Computed values

compound; space group; system; theory; remark; result; measured
TiFeO3; R3c; +2.4% uniaxial strain along [0001]; rVV10+U; -; magnetization M 0.00 μB per atom; -
Pb3HfTi2O9; Cmmm; at 2 GPa; r²SCAN+rVV10; -; calculated E_g^dir 2.482 eV; -
Mg14ZnSb; P-6m2; -; PBEsol; -; electronic density of states near the Fermi level (within about 0.4 eV) 0.403 states/eV per atom; -
Li2TaNbO6; R3; +2.4% uniaxial strain along [0001]; PBE; -; calculated band gap 3.49 eV; -
WMo3S8; Pmm2; at 4.5 GPa; r²SCAN+rVV10; -; calculated E_g^dir 1.405 eV; -
Li3SbO4; I4/mmm; -; r2SCAN; -; harmonic average of the effective mass of holes over crystal directions 1.276 m_0; -
ZrTaNb2N4; R-3m; -; LDA; -; electronic density of states near the Fermi level (within about 0.2 eV) 0.394 states/eV per atom; -
NaBiS2; P4/mmm; -; PBE+D3(BJ); -; structural energy difference relative to the R-3m form 84.23 meV/atom; -
B19 MgCd; -; -; PBEsol; -; atomic volume 20.5 Å^3/atom; volume 21.31 Å³/atom (diffraction)
Pb4SnS3Te2; I4mm; -; r2SCAN; -; "unit-cell parameter a 4.376 Å; unit-cell parameter c 31.01 Å; mass per unit volume 7.264 g/cm3; nearest-neighbor distance averaged over all atoms 2.937 Å"; -
Ge4SSeTe2; Cm; -; rev-vdW-DF2; -; "mass per unit volume 5.402 g/cm3; nearest-neighbor distance averaged over all atoms 2.601 Å; unit-cell parameter a 9.030 Å; unit-cell parameter b 8.005 Å; unit-cell parameter c 11.99 Å; angle β between the conventional lattice vectors a and c 111.3 °"; -
L10 PtPd; P4/mmm; -; PBE; doubtful; "electronic density of states near the Fermi level (within about 0.4 eV) 1.606 states/eV per atom; energy relative to the ordered R-3m structure 8.037 meV/atom"; -
SnGe; C2/m; -; PBEsol; without LO-TO splitting; highest phonon wavenumber at q = 0 (without LO–TO splitting) 165 cm⁻¹; -
GeIn2S2Te2; I-4m2; -; PBEsol; -; "mass per unit volume 5.978 g/cm3; nearest-neighbor distance averaged over all atoms 2.659 Å; unit-cell parameter a 5.814 Å; unit-cell parameter c 10.22 Å; mean bond length between the In site and its 6 nearest neighbours 2.847 Å"; -
V6CN5; P2/m; +2% biaxial strain in the (001) plane; GFN1-xTB (tight binding); -; "E(ε) − E(0) 7.020 meV/atom; mean biaxial stress (tension positive) 5.703 GPa"; -
MgZnO2; P3m1; +2% biaxial strain in the (11-20) plane; rigid-ion Morse (force field); -; "E(ε) − E(0) 4.397 meV/atom; mean biaxial stress (tension positive) 3.107 GPa"; -
LiBiO3; R-3; -; r2SCAN; -; average electron effective mass 0.39 m_0; -
HfCoNiSi2; I-4m2; -0.5% uniaxial strain along [110]; PET-OMat-S (machine-learned potential); -; atomic volume 13.4 Å^3/atom; -
Hg6S2Se3Te; P3m1; +2% biaxial strain in the (0001) plane; r2SCAN; -; "E(ε) − E(0) 5.828 meV/atom; mean biaxial stress (tension positive) 1.569 GPa"; -
EuRu4P12; Im-3; -; PBE+U; -; magnetization M 0.41 μB per atom; saturation moment per atom 0.253 μB (filled skutterudite, 5 K, at 5 T, only about 60% of Eu orders, impurity phases suspected)
Ag3In4Sn; Pm; -; PBE; -; electronic density of states near the Fermi level (within about 0.2 eV) 0.395 states/eV per atom; -
Sc2MgHfO6; R-3; at 3 GPa; PBE; -; harmonic average of the effective mass of holes over crystal directions 2.916 m_0; -
L10 NiCu; -; -; revPBE; -; mean magnitude of the group velocity on the Fermi surface 2.816 10⁵ m/s; -
HfZr3N4; C2/m; +1.2% uniaxial strain along [100]; vdW-DF-cx; -; electronic density of states near the Fermi level (within about 0.4 eV) 0.312 states/eV per atom; -